Calculated properties

compound; space group; system; experiment; functional; remark; result
orthorhombic platinum silicide; Pnma, orthorhombic; -; formation enthalpy = -120 kJ/mol (298.15 K); PET-MAD-S 1.6 (machine-learned potential); -; heat of formation -0.7 eV/atom
NbMo2CrN4; P2/m, monoclinic; (100) biaxial strain, ε = -1.5%; -; LDA; -; "mean density of states in a window of roughly ±0.2 eV centred on EF 0.549 states/eV per atom; maximum site-projected spin moment 0.000 μ_B"
CuPt-ordered Ga2PAs; R3m, rhombohedral; uniaxially strained by +1% along [11-20]; unstrained Ga2PAs (alloy, F-43m): band gap = 2.0 eV (300 K); revPBE+D3(BJ); -; computed VBM–CBM gap 0.7 eV
ReMoO6; P4/mmm, tetragonal; (001) biaxial strain, ε = -2%; -; PBEsol; -; "unit-cell edge length a 3.700 Å; lattice parameter c 7.588 Å; volumetric mass density 6.043 g/cm3; average nearest-neighbour interatomic distance 1.855 Å; smallest first-neighbour distance of molybdenum 1.850 Å; d_max from Mo to its first coordination shell 1.924 Å"
Mn3Pt; P63/mmc, hexagonal; uniaxially strained by +1.5% along [1-100]; -; LDA; -; "unit-cell edge length a 5.167 Å; lattice parameter c 3.952 Å; volumetric mass density 13.21 g/cm3; average nearest-neighbour interatomic distance 2.382 Å; smallest first-neighbour distance of manganese 2.324 Å; d_max from Mn to its first coordination shell 2.839 Å"
SrAuAs; P63/mmc; +1.5% biaxial strain in the (10-10) plane; -; PBE; -; frequency of the lowest Γ-point optical mode (negative values denote imaginary frequencies) 44.36 cm⁻¹
Co3ZnSi5; P3m1; -; -; PBE; -; mean density of states in a window of roughly ±0.2 eV centred on EF 0.481 states/eV per atom
alpha-NaFeO2-type SrHfN2; -; -; a = 3.345, c = 17.678 Å (powder X-ray diffraction); LDA; -; "unit-cell edge length a 3.292 Å; lattice parameter c 17.47 Å; volumetric mass density 8.935 g/cm3; average nearest-neighbour interatomic distance 2.315 Å"
hexagonal gallium nitride; -; -; a = 3.189, c = 5.185 Å (300 K), density = 6.15 g/cm³ (wurtzite); PBE; -; "unit-cell edge length a 3.217 Å; lattice parameter c 5.242 Å; volumetric mass density 5.918 g/cm3; average nearest-neighbour interatomic distance 1.967 Å; closest interatomic contact involving gallium 1.967 Å"
GeSi3O8; Cmmm, orthorhombic; +1.6% biaxial strain in (001), no Poisson relaxation; -; HSE06@PBE; -; computed VBM–CBM gap 5.6 eV
Ni3Cu3Sn2; Amm2, orthorhombic; (100) biaxial strain, ε = -1.2%; -; MACE-MPA-0 (machine-learned potential); -; average volume per atom 13 A^3/atom
PtIrSi2; P21/m, monoclinic; -; -; LDA; doubtful: it includes the strain energy of another functional's geometry; heat of formation -0.8 eV/atom